First-principles data

PET-OMat-S (machine-learned potential) gives WTi5Sb2 (space group #115) a volume of 17 Å^3/atom.
rMGGAC predicts that GaInLi2O4 (space group #82) (at 12 GPa) (remark: doubtful: the run may have ended in a false, metastable or unconverged electronic or spin state) has a theoretical Eg^dir of 3.438 eV.
PET-MAD-S 1.6 (machine-learned potential) gives Al2GaIn2P5 (space group #119) (remark: without LO-TO splitting) a highest phonon wavenumber at q = 0 (without LO–TO splitting) of 446 cm^-1.
TM gives IrPdSi2 (space group Pmc21) an average DOS within approximately ±0.2 eV of the Fermi level of 0.226 states/eV per atom.
OFR2 gives SnZn2Se4 (space group #111) a volume of 25 Å^3/atom.
SevenNet-0 (machine-learned potential) predicts that HfPt8 (space group I4/mmm) has a single-crystal elastic constant C44 of 43.43 GPa, a VRH Poisson's ratio of 0.433, a polycrystalline longitudinal sound velocity of 3.657 km/s, a transverse elastic wave velocity in the polycrystal of 1.256 km/s and a Debye temperature from elastic constants of 168.7 K.
LDA gives VNbMg4As6 (space group #8) (remark: doubtful: it includes the strain energy of another functional's geometry) an enthalpy of formation of -0.3 eV/atom.
LDA predicts that Bi2AsP5S12 (space group #6) has a mh* (harmonic average over directions) of 0.693 mₑ.
HSE06+D3(BJ) gives SnZrHfS6 (space group #146) (at 1 GPa) a theoretical Eg^dir of 1.840 eV.
GGA-PBEsol gives B3N2As (space group #119) (at 5 GPa) a lowest zone-center optical phonon frequency (negative if imaginary) of 254.2 cm^-1, an average lattice thermal conductivity at 300 K of 136.2 W m-1 K-1, a lattice thermal conductivity κ⊥ (normal to c) at 300 K of 164.4 W m-1 K-1 and an isotropic average of the lattice thermal conductivity tensor at 300 K in the absence of isotopic disorder of 142.2 W m-1 K-1.
HSE gives Mg2Cd5STe6 (space group R3m) a volume of 33 Å^3/atom.
GGA-PBEsol predicts that Ga2NbMg (space group #123) has a single-crystal elastic constant C13 of 87.98 GPa, a single-crystal elastic constant C33 of 178.5 GPa, a single-crystal elastic constant C44 of 74.89 GPa, a Drude ħω_p (rms average over x, y and z) of 5.722 eV, an in-plane Drude plasma frequency of 5.534 eV and an unscreened plasma frequency along c of 6.080 eV.
DD-PBE0 gives BaS2 (space group #71) (+3.6% biaxial strain in the (010) plane, other dimensions held) a theoretical Eg^dir of 3.030 eV.
LDA gives ZnTi2Cl4 (space group #12) (at 2 GPa) a theoretical band gap Eg of 0.0 eV.
AM05 gives pyrochlore V2Lu2O7 (space group #227) (at 12 GPa) an average DOS within approximately ±0.4 eV of the Fermi level of 0.472 states/eV per atom, a DOS spin polarization near EF of 97.14 % and a maximum atom-resolved spin moment of 0.953 Bohr magnetons. In experiments on V2Lu2O7 (Fd-3m) at ambient pressure, the ordered moment is 0.97 μB (powder, for V, 5 K, SQUID saturation moment per V).
SevenNet-0 (machine-learned potential) predicts that InHfSeS (space group #160) (remark: without LO-TO splitting) has a highest phonon wavenumber at q = 0 (without LO–TO splitting) of 253 cm^-1.
AM05 gives BaB2PbO6 (space group R-3) (remark: doubtful: it includes the strain energy of another functional's geometry) an enthalpy of formation of -2.1 eV/atom.
GGA-PBEsol predicts that AlZr2C (space group #194) (on the lattice of Ti2AlC) has an average DOS within approximately ±0.2 eV of the Fermi level of 0.734 states/eV per atom.
GGA-PBEsol gives Mg3CdS4 (space group #160) (at 0.5 GPa) a lowest zone-center optical phonon frequency (negative if imaginary) of 41.36 cm^-1.
r²SCAN gives InRh3Mg2 (space group #65) a lowest zone-center optical phonon frequency (negative if imaginary) of 84.90 cm^-1.
HSE predicts that Sn5S2Se2Te (space group R3m) (+2.4% biaxial strain in the (10-10) plane, other dimensions held) (remark: doubtful: the cells may differ in a second way, such as a distortion that only some of them made, so their differences needn't come from the stated change) has a theoretical band gap Eg of 0.4 eV.
r²SCAN gives Ni3PtO6 (space group #146) (+3% biaxial strain in the (0001) plane) a maximum atom-resolved spin moment of 1.614 Bohr magnetons, a total energy per atom referenced to zero strain of 18.76 meV per atom and a mean in-plane stress σ∥ (positive = tensile) of 10.18 GPa.
r²SCAN predicts that InAlLa2Ca4O2 (space group #139) has a density ρ of 4.244 g/cm^3, a ⟨dNN⟩ of 2.651 Å, a unit-cell edge length a of 6.868 Å, a cell length c of 10.15 Å, an average bond length from Al to its 12 closest atoms of 3.486 Å and an average bond length from In to its 12 closest atoms of 3.486 Å.
HSE predicts that ZnRhHfSc (space group #99) (remark: doubtful: it includes the strain energy of another functional's geometry) has an enthalpy of formation of -0.7 eV/atom.
MACE-MPA-0 (machine-learned potential) predicts that ScKSeTe (space group #160) has a lowest zone-center optical phonon frequency (negative if imaginary) of 91.06 cm^-1.
r²SCAN predicts that Ba3SrTa2S9 (space group P-3m1) has a lowest zone-center optical phonon frequency (negative if imaginary) of -83.20 cm^-1.
r2SCAN-L predicts that Ta2SiGe (space group #65) has a volume of 16 Å^3/atom.
SevenNet-0 (machine-learned potential) gives Rh2TaB4 (space group #71) (-1.5% uniaxial strain along [001]) (remark: doubtful: it relaxed to a cell whose proportions differ from the given one's by over 8%) a lowest zone-center optical phonon frequency (negative if imaginary) of -175.5 cm^-1.
GGA-PBEsol predicts that CaSr3K2Rb2As4 (space group #42) (remark: doubtful) has an average high-frequency dielectric constant of 6.133 and a n_avg (long-wavelength limit, mean over directions) of 2.477.
r²SCAN gives BiAg3Te4 (space group #12) an enthalpy of formation of -0.1 eV/atom.
GGA-PBEsol gives Cu2Mg2Ba3P4 (space group #164) a single-crystal elastic constant C44 of 42.58 GPa, a VRH Poisson's ratio of 0.235, a polycrystalline longitudinal sound velocity of 4.939 km/s, a transverse elastic wave velocity in the polycrystal of 2.907 km/s and a Debye temperature from elastic constants of 335.9 K.
PET-OMAD-S (machine-learned potential) gives Be3MgSe3Te (space group #25) a volume of 20 Å^3/atom.